First-principles data

crystal & symmetry & system & measured & method & result \\
\hline
NbGeO4 & Cmmm & +2% biaxial strain in the (001) plane & - & BEEF-vdW & density of states N(E) averaged over approximately E$_F$ ± 0.2 eV 0.274 states/eV per atom; energy relative to the unstrained structure 9.966 meV atom⁻¹; mean in-plane stress σ$_∥$ (positive = tensile) 7.337 GPa \\
Ta$_3$Cr$_5$ & No. 65 & - & - & r²SCAN & maximum distance from Cr to its first-shell neighbors 3.129 Å \\
Hf$_3$PdCoNiAl$_3$ & No. 174 & - & - & r²SCAN & atomic volume 16 Å³/atom \\
Ti$_2$P & No. 62 & - & Ti2P (P-62m): volume = 14.75 Å³/atom (diffraction) & PET-OMat-S (machine-learned potential) & atomic volume 15 Å³/atom \\